Simulation summary

| compound | symmetry | case | experiment | method | remark | result |
|---|---|---|---|---|---|---|
| Mo | Im-3m | at 4 GPa | - | PBE | - | density of states within about 0.2 eV of the Fermi level 0.619 states/eV per atom; mean Fermi velocity 7.966 10⁵ m/s |
| Mg2 O3 Zn1 | C2/m | -3% biaxial strain in the (001) plane, other dimensions held | - | PBEsol | - | mean distance to the nearest neighbour 2.048 Å; shortest distance from Mg to its first shell of neighbours 2.042 Å; longest distance from Mg to its first shell of neighbours 2.092 Å |
| Fe2 Mn1 | Cmme | +1.6% biaxial strain in the (100) plane | - | MEAM (force field) | - | energy relative to the unstrained cell 3.623 meV/atom; mean in-plane stress, positive in tension 3.023 GPa |
| KBBF (KBe₂BO₃F₂) | R32 | -2.25% biaxial strain in the (0001) plane, other dimensions held | - | PBE | - | mean distance to the nearest neighbour 1.598 Å; shortest distance from Be to its first shell of neighbours 1.544 Å; longest distance from Be to its first shell of neighbours 1.615 Å |
| Al2 As1 P1 | P3m1 | on the lattice of Ga2PAs | - | PET-OMAD-S (machine-learned potential) | - | elastic constant C44 31.33 GPa; Poisson's ratio (Hill average) 0.294; longitudinal speed of sound in a polycrystal 6.489 km/s; transverse speed of sound in a polycrystal 3.508 km/s; elastic Debye temperature 420.1 K |
| Cs1 Lu1 O6 Zr2 | Amm2 | at 1.5 GPa | - | r²SCAN | - | hole mass (harmonic mean over directions) 1.758 m_e |
| Hf1 Mg4 O8 Si1 | C2/m | at 12 GPa | - | PBE | - | mean electron mass 0.46 electron masses |
| Re2 S1 Se3 | P3m1 | - | - | PBE+D3(BJ) | - | density 9.650 g/cm³; mean distance to the nearest neighbour 2.484 Å; lattice constant a 3.168 Å; lattice constant c 12.70 Å; mean distance from the Re site to its 6 nearest neighbours 2.504 Å |
| Nb1 S2 | - | freestanding sheet | - | PBE | - | density of states within about 0.2 eV of the Fermi level 0.849 states/eV per atom; mean in-plane Young's modulus of the sheet 86.71 N/m |
| Ca2ZrHfO6 | I4/m | - | - | PBE | doubtful | hole mass (harmonic mean over directions) 0.809 m_e |
| Hg4 S5 Sn2 Te1 | P3m1 | at 0.5 GPa | - | MACE-MPA-0 (machine-learned potential) | - | volume 23.7 Å³ per atom |
| Cu2 O1 | Pn3̄m | - | highest zone-centre phonon = 605 cm⁻¹ (cuprite, single crystal, infrared reflectance with Kramers-Kronig transformation) | PBEsol | without LO-TO splitting | top optical phonon 654 cm⁻¹ |
| Mo1 S4 W1 | - | freestanding sheet, -1% uniaxial strain along a shortest lattice vector | - | Stillinger-Weber (force field) | - | energy relative to the unstrained cell 0.983 meV/atom; uniaxial stress, positive in tension -1.124 N/m |
| CoCdCr4O8 | F-43m | on the lattice of CoZnCr4O8 | - | HSE06 | - | calculated band gap 4.07 eV |
| Ga2 P1 Sb1 | P4̄m2 | - | - | PBE0 | - | calculated band gap 1.26 eV |
| Al1 As1 Ga1 P1 | Pmm2 | - | - | GFN1-xTB (tight binding) | - | volume 22.2 Å³ per atom |
| Bi2 Ga1 O6 Ru1 | P4/mmm | at 8 GPa | - | PBE+U | - | net moment 0.11 μB per atom |
| Al1 Bi1 In2 P2 | P3m1 | - | - | PET-OMAD-S (machine-learned potential) | without LO-TO splitting | top optical phonon 400 cm⁻¹ |
| As1 Fe2 I1 | - | freestanding sheet, -0.5% uniaxial strain in its plane, at right angles to a shortest lattice vector | - | PBE | - | mean distance to the nearest neighbour 2.512 Å; height between the outermost atoms 3.678 Å; shortest distance from I to its first shell of neighbours 2.754 Å; longest distance from I to its first shell of neighbours 2.754 Å; transverse strain in the plane 0.252 % |
| Al1 O8 Sc1 Ta2 | P2 | +2% uniaxial strain along [001] | - | PBEsol | - | longest distance from Sc to its first shell of neighbours 2.130 Å; mean transverse strain -0.573 % |
| Ni1 Pt1 | P6̄m2 | +1.2% uniaxial strain along [0001] | - | PBEsol | doubtful | energy relative to the unstrained cell 1.527 meV/atom |
| S3 Se1 W2 | P6̄m2 | P-6m2 order with 20% unlike pairs | - | GFN1-xTB (tight binding) | - | calculated smallest direct gap 0.937 eV |
| V3PdCu3In | P4mm | - | - | SCAN | doubtful: it includes the strain energy of another functional's geometry | energy of formation 0.00 eV per atom |
| CdI2-type MgI₂ | P3̄m1 | - | a = 4.14 Å (CdI2 type), density = 4.43 g/cm³ (298 K) | PBE+D3(BJ) | - | lattice constant a 4.121 Å; lattice constant c 6.826 Å; density 4.600 g/cm³; mean distance to the nearest neighbour 2.910 Å; shortest distance from I to its first shell of neighbours 2.910 Å; longest distance from I to its first shell of neighbours 2.910 Å |